Computed values

When a nanosheet of ordered Al<sub>0.5</sub>In<sub>0.25</sub>Ga<sub>0.25</sub>Te<sub>0.25</sub>Se<sub>0.75</sub> is calculated with r2SCAN+rVV10 (remark: doubtful), the ionization potential is 6.13 eV. When the (010) monoclinic ordered MgSe<sub>0.75</sub>Te<sub>0.25</sub> surface [Cm, #8] (film thickness 8.6 Å) is calculated with LDA, the ionization potential is 6.20 eV. We ran r2SCAN+rVV10 on the (010) monoclinic SnPbTe<sub>2</sub> surface [C2/m, #12] (film thickness 9.2 Å) and found that its ionization potential is 4.68 eV. We ran WC on the (100) orthorhombic RbO surface [Immm, #71] (film thickness 10.4 Å) and found that its ionization potential is 2.05 eV. We ran optB88-vdW on the (11-20) surface of B2NP [R3m] (8.7 Å film) and found that its ionization potential is 5.08 eV. When the (101) rutile GeO<sub>2</sub> surface [P4<sub>2</sub>/mnm, #136] (film thickness 7.2 Å) is calculated with PBEsol, the ionization potential is 7.46 eV. When the (11-20) trigonal ordered CdS<sub>0.5</sub>Se<sub>0.5</sub> surface [P3m1, #156] (film thickness 8.4 Å) is calculated with rVV10, the ionization potential is 6.04 eV. We ran PBE on the (11-20) surface of ScGaN2 [P3m1] (10.2 Å film) and found that its ionization potential is 4.34 eV. We ran r2SCAN on the (111) vacancy-ordered double perovskite Cs<sub>2</sub>TeCl<sub>6</sub> surface (film thickness 6.2 Å) and found that its ionization potential is 6.30 eV. We ran PBEsol on the (110) rock salt ZnO surface (film thickness 6.0 Å) and found that its ionization potential is 5.26 eV. In experiments on ZnO (P63mc), the ionisation energy is 7.82 eV (photothreshold). When the neutral Ga<sub>Te</sub> defect in a sheet of GaTe (36 atoms per supercell) is calculated with HSEsol (remark: doubtful: the k-mesh, or the interpolation on it, may be too coarse), the ionization potential is 5.15 eV. We ran PBE on the (11-20) rhombohedral HfSiC<sub>2</sub> surface [R3m, #160] (film thickness 9.9 Å) and found that its ionization potential is 3.71 eV. When the (100) monoclinic CdMg<sub>2</sub>O<sub>3</sub> surface [C2/m, #12] (film thickness 13.2 Å) is calculated with revPBE, the ionization potential is 4.42 eV. We ran AM05 on the (010) surface of TlVO3 [Pbcm] (21.9 Å film) and found that its ionization potential is 6.71 eV. When the (11-20) rhombohedral ordered Cd<sub>0.5</sub>Hg<sub>0.5</sub>S surface [R3m, #160] (film thickness 6.2 Å) is calculated with PBEsol, the ionization potential is 5.70 eV. When the (11-20) CuPt-ordered In<sub>0.5</sub>Ga<sub>0.5</sub>As surface (film thickness 6.2 Å) is calculated with r2SCAN+D4, the ionization potential is 5.20 eV. We ran LDA on the (11-20) rhombohedral NiPtTi<sub>2</sub>Ge<sub>2</sub> surface [R3m, #160] (film thickness 8.1 Å) and found that its ionization potential is 4.44 eV. When the (110) zinc blende InP surface [F-43m, #216] (film thickness 8.4 Å) is calculated with LDA, the ionization potential is 5.42 eV. When the (110) surface of InP (F-43m) is measured, the ionisation energy is 5.68 eV (single crystal, (110) face, photoelectric threshold). We ran PBEsol on a (110)-oriented surface of sphalerite (ZnS) (film thickness 17.0 Å) and found that its ionization potential is 6.03 eV. Experimentally, it has an ionisation energy of 7.5 eV ((110) face, photoemission). We ran PBE on the (100) monoclinic ordered Hf<sub>0.5</sub>Ti<sub>0.5</sub>O<sub>2</sub> surface [C2/m, #12] (film thickness 18.3 Å) and found that its ionization potential is 5.72 eV. We ran HSE06 on a neutral Ga-on-Se antisite in a sheet of GaSe (32-atom cell) (remark: doubtful) and found that its ionization potential is 5.18 eV. When a nanosheet of Bi<sub>2</sub>Se<sub>2</sub>Te is calculated with PBE, the ionization potential is 5.95 eV. We ran PBE on the (110) zinc blende GaSb surface [F-43m, #216] (film thickness 8.8 Å) and found that its ionization potential is 4.53 eV. As measured, it has an ionisation energy of 4.76 eV (single crystal, (110) face, photoelectric threshold). We ran PBE+D3(BJ) on a nanosheet of InS and found that its ionization potential is 6.40 eV. We ran PBE+D3 on a nanosheet of monoclinic ordered Sb<sub>2</sub>Se<sub>0.5</sub>S<sub>2.5</sub> [Cm, #8] (1 ML) (remark: doubtful) and found that its ionization potential is 5.75 eV. When the (001) rock salt MgSe surface [Fm-3m, #225] (film thickness 10.9 Å) is calculated with LDA, the ionization potential is 5.54 eV. We ran HSE06@PBE on the (11-20) CuPt-ordered In<sub>0.5</sub>Al<sub>0.5</sub>P surface [R3m, #160] (film thickness 8.1 Å) and found that its ionization potential is 5.94 eV. When a nanosheet of ordered SiAs<sub>0.5</sub>P<sub>0.5</sub> is calculated with LDA (remark: doubtful), the ionization potential is 5.95 eV. When the (110) tetragonal SiS<sub>2</sub> surface (film thickness 13.3 Å) is calculated with PBE0@PBE, the ionization potential is 7.89 eV. When a thin film exposing the (010) face of AlGa<sub>2</sub>P<sub>3</sub> (approx. thickness: 12 Å, orientation: {110} (parent cubic basis), substitution: Sb for outermost P) is calculated with PBE, the ionization potential is 4.26 eV. We ran LDA on a nanosheet of bulk Janus 3R-MoSSe (1 ML) (remark: doubtful) and found that its ionization potential is 6.12 eV. When the (010) monoclinic AlGa<sub>2</sub>P<sub>2</sub>As surface [Cm, #8] (film thickness 3.9 Å) is calculated with PBEsol, the ionization potential is 5.60 eV.